formula; space group; case; theory; result; measured
hexagonal Pb3Zr6C2O; P6_3/mcm; -; DFT (r2SCAN); "shear modulus μ 63 GPa; Young modulus 162 GPa"; -
orthorhombic NbGe3; Cmce; without spin polarization; DFT (r2SCAN); "density 6.94 g/cm^3; atomization energy per atom 4.45 eV atom⁻¹; density of states at the Fermi energy 0.539 per eV per atom"; -
VP2; Cmcm; -; the learned potential PET-OMATPES, at its own relaxed structure and not DFT's; "V_0 (MLIP-relaxed structure) 14.35 Å³ per atom; ML-potential energy of formation for structures optimised with the same potential -0.536 eV atom⁻¹; formation energy with respect to competing phases, with relaxations and energies from the same ML interatomic potential 95 meV/atom"; -
orthorhombic Ta2TiO7; Imma; -; r2SCAN+rVV10; volume 13.2 Å³ per atom; -
orthorhombic Sn7GaV14Nb10H2; Pmmm; (101)-oriented surface; DFT (r2SCAN); specific surface energy 1.95 J m⁻²; -
orthorhombic Zr3O; Cmmm; (100)-oriented surface; DFT (r2SCAN); work function 3.77 eV; -
triclinic Hg3CaAs6O18Br2; P1; -; r2SCAN+rVV10; magnetic moment per atom 0.00 Bohr magnetons per atom; -
orthorhombic Ni7O8; Cmmm; -; r2SCAN+U; "shear modulus μ 88 GPa; Young modulus 227 GPa"; -
tetragonal LAO; I-4; -; DFT (r2SCAN); volume 14.2 Å³ per atom; LaAlO3 (Pm-3m): volume = 11.11 Å³/atom (diffraction)
rhombohedral BaGe2NbN5; R3m; -; DFT (r2SCAN); volume 13.6 Å³ per atom; -
orthorhombic NbTiLaBaO6; Fdd2; -; DFT-PBEsol; volume 12.8 Å³ per atom; -
tetragonal InPd9Ni6; P4/mmm; -; DFT (r2SCAN); volume 13.7 Å³ per atom; -